| Crystal | Space group | System | Functional | Remark | Vacuum work function [eV] | expt. |
|---|---|---|---|---|---|---|
| FeTi$_{2}$S$_{4}$ | C2/m | (001) facet, thickness t = 15.0 Å | PBE | doubtful | 4.81 | - |
| VSe2 | P-3m1 | sheet, 2 layers | PBE | - | 4.97 | VSe2 (P-3m1): work function = 5 eV (film, 1 layer, 300 K, synchrotron photoemission) |